DFT results

triclinic Ge2As2S6ClF in P-1 by HSE06+D3 => theoretical lowest direct bandgap 3.13 eV, theoretical electronic band gap Eg with SOC included 2.88 eV, ρ 3.12 g/cm3, decomposition energy (negative if stable) 46 meV/atom
ScGe3Nb10S20 in C2/m, (001) surface by DFT-r2SCAN => WF 5.20 eV
triclinic Ca20Si8O33(CO3)3 in P1 by DFT-HSE06 => theoretical lowest direct bandgap 4.99 eV
Ba2AcSF5 in P4/nmm, interstitial He by SCAN (remark: in a cell of 36 atoms) => binding energy of an extra helium atom to the host lattice -0.10 eV, relaxation volume of one He interstitial 1.4 Å^3
Al3O3(PO4) in C2 by DFT-r2SCAN => modulus of elasticity in shear 47 GPa, Young's modulus E 113 GPa
monoclinic Hf5MoN6 in C2/m by DFT-r2SCAN => volume 11.4 Å3/atom
cubic La3Tl in Pm-3m by DFT-r2SCAN => volume 32.7 Å3/atom; vs measured: volume = 33.75 Å³/atom (diffraction)
hexagonal CsScO2 (0001) in P63/mmc by DFT-r2SCAN => ionisation potential from a semi-local functional 1.66 eV, depth of the conduction band minimum below the vacuum level in semilocal DFT -1.27 eV
MoSi2N4 in P63/mmc by DFT-HSE06 => theoretical lowest direct bandgap 2.60 eV, theoretical electronic band gap Eg with SOC included 2.24 eV; vs measured: MoSi2N4 (P-6m2): band gap = 1.94 eV (film, 2D layer grown by CVD)
monoclinic Ag4MnRu3(SO4)8 in C2/m by DFT-r2SCAN => total magnetic moment per atom 0.02 μB per atom
rhombohedral Nb3Fe3Si2 in R-3m by DFT-r2SCAN => formation enthalpy -0.34 eV per atom
MgPt2Sn3 in P-4m2 by DFT-r2SCAN => total magnetic moment per atom 0.00 μB per atom
Y5TaN6 in C2/c by DFT-r2SCAN => modulus of elasticity in shear 142 GPa, Young's modulus E 342 GPa
Fe2NiGa inverse Heusler alloy by DFT-r2SCAN => largest local moment 2.86 μB, magnetization 1.32 T, Fermi-level spin polarization magnitude 11 %, energy advantage of parallel spin alignment over the best alternative arrangement 100.9 meV per magnetic atom; vs measured: saturation moment per atom = 1.222 μB (inverse Heusler, Hg2CuTi type, SQUID magnetometry)
cubic Cu4Si (110) in P213 by DFT-r2SCAN (remark: on (110), C next to Si, H to Cu) => EFS(CH4 dissociation, adjacent fragments, r²SCAN) 0.10 eV
rhombohedral Pd12Ag6Tl (21-31) in R-3 by DFT-r2SCAN => WF 4.73 eV